How well do first-principles methods describe RhO2F6 (P-1)?

Volume. Calculations give 15.99 Å³/atom with MACE-MPA-0+D3(BJ) (machine-learned potential) and 13.44 Å³/atom with rVV10. Measurements give 12.90 Å³/atom (diffraction).